When hexagonal Ga₂TeSe in P-6m2, #187 is calculated with r²SCAN+D3(BJ), the directionally averaged hole effective mass (harmonic mean) is 0.266 m₀ and the energy per atom referenced to the P63mc atomic arrangement is 0.069 meV per atom.

When orthorhombic SbAl₄PAs₄ in Imm2, #44 (at a pressure of 8 GPa) is calculated with DFT-r2SCAN, the longest Sb bond length in the first coordination shell is 2.716 Å and the (V − V_0)/V_0 is -9.488 %.

When trigonal TiSn₃SSe₇ in P3m1, #156 is calculated with r²SCAN+D3(BJ), the directionally averaged hole effective mass (harmonic mean) is 0.191 m₀.

In the lab, Sb2O3 (Pccn) shows a band gap of 3.32 eV (powder, UV-Vis diffuse reflectance). When valentinite (Sb₂O₃) is calculated with revTPSS, the calculated E_gap is 1.91 eV.

When hexagonal BaAu₂Si in P6₃/mmc, #194 is calculated with PET-OMAD-S (machine-learned potential), the bulk modulus B is 59 GPa.

We ran MS1 on cubic Cs₂MnI₆ in Fm-3m, #225 and found that its maximum spin magnetic moment on a single atom is 3.368 μ_B.

We ran DFT-r2SCAN on tetragonal ZrInAl₂ in P4/mmm, #123 and found that its C33 is 173.8 GPa, its C44 is 53.76 GPa, its ν_VRH is 0.287, its polycrystalline longitudinal elastic wave velocity v_l is 5.375 km/s, its transverse elastic wave velocity in the polycrystal is 2.939 km/s and its Debye temperature from elastic constants is 367.3 K.

When Cu3Sn in P63/mmc is calculated with DFT-PBEsol, the density of states within about 0.2 eV of the Fermi energy is 0.258 states/eV per atom.